DFT results

r²SCAN+rVV10 predicts that Al$_3$O$_4$Cl (#148) has a bulk modulus B of 33 GPa.
r²SCAN+rVV10 predicts that thallium dilead pentabromide (TlPb$_2$Br$_5$) (#140) has a bulk modulus B of 25 GPa.
r2SCAN predicts that ScCaNaO$_3$ (#5) has a bulk modulus B of 122 GPa.
r2SCAN predicts that Au$_5$K (#191) has a bulk modulus B of 92 GPa.
r2SCAN gives Al$_2$Zn$_2$Lu (#65) a bulk modulus B of 86 GPa.
r2SCAN predicts that InMgSc$_2$ (#225) has a bulk modulus B of 65 GPa.
In experiments on BAsO4 (I-4), the bulk modulus is 49 GPa (powder, high-pressure X-ray diffraction). PBE predicts that cristobalite-type boron arsenate has a bulk modulus B of 53 GPa.
r2SCAN gives MoMnN$_2$ (#57) a bulk modulus B of 252 GPa.